DFT results

Calculations on tetragonal zirconium dioxide (-2% biaxial strain in the (100) plane) with DFT-PBEsol yield a volume of 10.8 Å³/atom. In experiments on unstrained ZrO2 (P42/nmc), the volume is 11.13 Å³/atom (diffraction).

Calculations on Ba1 Ga2 Pd2 Y1 (space group P-3m1) with r2SCAN+SOC yield a volume of 23.5 Å³/atom.